Calculated properties

MgGa2Te4 (#97), at 4 GPa
functional: SevenNet-l3i5 (machine-learned potential)
volume: 27 Å³/atom

Pt3Ge (#74)
functional: PET-OMat-S (machine-learned potential)
formation energy: -0.3 eV/atom

Ag2PbSnO4 (#187)
functional: LDA
remark: doubtful: it includes the strain energy of another functional's geometry
formation energy: -0.8 eV/atom

MgCuAgI4 (#39)
functional: PET-OMat-S (machine-learned potential)
formation energy: -0.7 eV/atom

CClN (#44)
functional: rVV10
remark: without LO-TO splitting
highest zone-center phonon: 2177 cm-1
expt.: CClN (Pmmn): highest zone-centre phonon = 2210 cm⁻¹ (polycrystal, 78 K, Raman)

PbCoS2 (#129), on the lattice of BaCoS2
functional: PBEsol
theoretical band gap: 0.0 eV

CsMnOsO6 (#149)
functional: PBEsol
volume: 16 Å³/atom

AgHg2InS4 (#8)
functional: r2SCAN0
theoretical band gap: 1.5 eV

PtPd6Ag (#123)
functional: PET-OMat-S (machine-learned potential)
bulk modulus: 164 GPa

chalcopyrite magnesium silicon nitride (#122), +1.2% biaxial strain in the (001) plane
functional: PBEsol
static dielectric constant: 9
expt.: unstrained MgSiN2 (Pna21): static permittivity = 9.5 (powder)

CaLaAg2Pb2 (#164)
functional: MACE-MPA-0 (machine-learned potential)
bulk modulus: 39 GPa

Ru2Pt4CoCu (C222)
functional: MACE-MPA-0 (machine-learned potential)
bulk modulus: 252 GPa

zirconium orthogermanate (ZrGeO4) (#65)
functional: PBEsol
lowest optical phonon at the zone centre (negative if imaginary): 122.6 cm⁻¹
mean electronic relative permittivity: 4.937
long-wavelength refractive index (mean over directions): 2.222

ordered Sr0.25Ca0.75Cu (#156), +2% uniaxial strain along [1-100]
functional: optB88-vdW
density of states within about 0.2 eV of the Fermi level: 0.556 states/eV per atom

NaSrSb (#194), +0.5% uniaxial strain along [1-100]
functional: PET-MAD-S 1.6 (machine-learned potential)
energy relative to the unstrained cell: 0.046 meV/atom
uniaxial stress, positive in tension: 0.054 GPa

8H-carborundum (#186), -2.4% biaxial strain in the (11-20) plane, other dimensions held
functional: DD-PBE0
theoretical band gap: 2.5 eV
expt.: unstrained SiC (8H, P63mc): band gap = 2.86 eV (indirect, exciton gap)